DFT results

At the r2SCAN meta-GGA level, the (11-20) ordered In0.8Ga0.2As surface (R3m, No. 160) (6.4-Å-thick slab) shows a VBM depth below vacuum of 5.14 eV.
At the MACE-MPA-0 (machine-learned potential) level, In2GaTe4 (P3m1) (remark: doubtful: it includes the strain energy of another functional's geometry) shows a formation energy of -0.30 eV/atom.
At the DFT (PBEsol) level, the (100) surface of LaSbTe (P4/nmm) (8.7 Å film) shows a VBM depth below vacuum of 4.36 eV.
At the DFT (PBEsol) level, MgZn5S3Te3 (P31m, No. 157) shows an atomic volume of 24.1 Å³ per atom.
According to DFT (PBEsol), B2 YCu has a Hill-averaged Poisson ratio of 0.296, a polycrystalline longitudinal elastic wave velocity vl of 4.499 km s⁻¹, a transverse sound velocity vt of the polycrystalline aggregate of 2.423 km s⁻¹ and a Debye temperature derived from elastic moduli of 296.3 K. Experiment gives YCu (Pm-3m) a Poisson's ratio of 0.3 (from measured elastic constants). Experiment gives YCu (Pnma) a Debye temperature of 260 K (calorimetric, calorimetry 2-80 K).
According to r2SCAN meta-GGA, N substituting for O (site 2 of 4) in SrPbTi2O6 (Pmm2) (8.33% N) has a net spin magnetisation per cell of 1 μB.
According to DFT-LDA, a neutral Hf-on-Ge antisite (site 2 of 2) in HfZrGe2O8 (C2) (24-atom cell, from the pure elements) (remark: doubtful: it includes the strain energy of another functional's geometry) has an E_form of -5.14 eV.
At the SevenNet-l3i5+D3(BJ) (machine-learned potential) level, antimony(III) selenide (Sb2Se3) (Pnma, No. 62) shows an atomic volume of 26.4 Å³ per atom. In experiments on it, the volume is 27.09 Å³/atom (diffraction).
At the LDA (VWN) level, a 2D form of hafnium ditelluride (HfTe2) (P-3m1, No. 164) (1-layer slab) shows an average DOS within approximately ±0.2 eV of the Fermi level of 0.302 states/eV per atom.
At the r2SCAN+D3(BJ) level, the (110) 3C-silicon carbide surface (F-43m, No. 216) (H-capped slab of thickness 9.2 Å) shows a conduction band minimum below the vacuum level of 2.89 eV.
According to r2SCAN+rVV10, a 2D form of boron nitride (BN) (P-6m2, No. 187) (2 layers thick) (remark: doubtful) has a conduction band minimum below the vacuum level of 1.02 eV. Experimentally, BN (cubic, F-43m) has an electron affinity of -0.3 eV.
According to r2SCAN meta-GGA, the (010) WSiGe surface (Cmmm, No. 65) (15.9-Å-thick slab) (remark: doubtful: it includes the strain energy of another functional's geometry) has a surface energy γ of 1.90 J/m2.
According to rev-vdW-DF2, HfSn3S8 (P-3m1, No. 164) has a computed minimum direct energy gap of 0.614 eV.
At the r2SCAN meta-GGA level, InGa2Sn3 (I-4m2, No. 119) (remark: doubtful: the cell and its end members may not have kept one structure) shows a formation energy referenced to the I-4m2 phases of GaSn and InSn of 14.8 meV/atom.
At the DFT (PBE) level, rock-salt NaF (Fm-3m) shows a formation energy of -2.71 eV/atom. As measured, it has a formation enthalpy of -576.5 kJ/mol, or -2.988 eV/atom (rocksalt, 298 K).
According to HSE06 hybrid DFT, the (11-20) surface of MgCdSe2 (R3m) (4.3 Å film) has a computed band-gap energy of 3.38 eV.